First-principles data

1. TiZrNTe2 (R3m, No. 160), 2D form, 2 layers: optB88-vdW (remark: doubtful) E_vac − EF 3.9 eV
2. RhCo, slab model of the (001) surface, about 8 Å thick ({10-11} on the underlying hexagonal axes): LDA E_vac − EF 4.9 eV
3. γ-MoC, (11-20) surface, 8.7 Å film: PBEsol E_vac − EF 4.1 eV [experiment: MoC (phase not stated): work function = 3.8 eV]
4. NiAg2Al3 (P4/mmm, No. 123), (110) surface, 6.3 Å film: r2SCAN E_vac − EF 4.6 eV
5. Fe2InSb (P21, No. 4), (100) surface, 10.0 Å film: PBE E_vac − EF 4.3 eV
6. TaMo3N4, slab model of the (10-10) surface, about 7 Å thick: PBEsol E_vac − EF 4.6 eV
7. AgCuF4 (P21/c), (001) surface, 8.0 Å film: PBE E_vac − EF 6.5 eV
8. ZrPtSi2 (Pmn21, No. 31), (010) surface, 11.5 Å film: rev-vdW-DF2 E_vac − EF 3.9 eV
9. TiVO4 (I-4m2, No. 119), (100) surface, 5.7 Å film: PBE E_vac − EF 4.7 eV
10. YTiGe (P4/nmm, No. 129), (100) surface, 8.0 Å film: revPBE E_vac − EF 2.7 eV
11. hexagonal graphite (C), 2D form, 1 layer: rev-vdW-DF2 (remark: doubtful) E_vac − EF 4.4 eV [experiment: C (P63/mmc): work function = 4.8 eV (film, 7 layers, Kelvin probe force microscopy in ultra-high vacuum)]
12. fct CoPt, (110) surface, 9.5 Å film: rVV10 E_vac − EF 5.3 eV
13. NbGe2 (I4/mmm, No. 139), (001) surface, 4.2 Å film: r2SCAN E_vac − EF 4.4 eV
14. 3R-NbS2, 2D form, 1 layer: LDA E_vac − EF 6.3 eV
15. rocksalt TaC (Fm-3m, No. 225), (001) surface, 4.5 Å film: PBE E_vac − EF 3.2 eV [experiment: work function = 4.3 eV ((001) face, experiment quoted from Aizawa)]
16. WSiGe (Pmmn, No. 59), (010) surface, 8.1 Å film: PBE E_vac − EF 4.5 eV
17. ε-HfH2 (I4/mmm), (100) surface, 3.5 Å film: PBEsol E_vac − EF 3.1 eV
18. FeCoNi2 (P4mm, No. 99), (110) surface, 5.2 Å film: PBEsol E_vac − EF 4.9 eV
19. NbAs (I41md, No. 109), (100) surface, 8.6 Å film: SCAN E_vac − EF 4.7 eV
20. FeB-type HfSi, (100) surface, 17.1 Å film: r2SCAN E_vac − EF 2.7 eV
21. C54-TiSi2, (100) surface, 6.0 Å film: PW91 E_vac − EF 4.0 eV [experiment: TiSi2 (Fddd): work function = 4.1 eV]
22. AgCu, slab model of the (001) surface, about 9 Å thick: r2SCAN E_vac − EF 4.4 eV
23. CSi3 (P3m1, No. 156), (11-20) surface, 5.1 Å film: PBE E_vac − EF 5.1 eV
24. CuAl, (110) film, about 10 Å thick: PBE E_vac − EF 4.5 eV
25. Ru, slab model of the (0001) surface, about 13 Å thick, with Pt for the outermost Ru: PBEsol E_vac − EF 5.6 eV
26. NiAl2 (P-3m1), (11-20) surface, 4.2 Å film: PBE E_vac − EF 4.4 eV
27. CoAl (P-6m2, No. 187), (11-20) surface, 8.1 Å film: LDA E_vac − EF 4.2 eV
28. L11 NiCu, (10-10) surface, 4.4 Å film: PBE E_vac − EF 4.7 eV
29. 3R-AgCrO2, (10-10) surface, 5.2 Å film: optB88-vdW (remark: not the ground state) E_vac − EF 4.7 eV
30. IrPdSi2 (Pmn21, No. 31), (100) surface, 3.5 Å film: PBE E_vac − EF 4.6 eV
31. fcc Ni, (001) surface, 10.4 Å film: revPBE E_vac − EF 4.8 eV [experiment: work function = 5.22 eV ((001) face)]
32. purple plague (AuAl2) (Fm-3m, No. 225), (111) surface, 10.4 Å film: PBEsol E_vac − EF 4.2 eV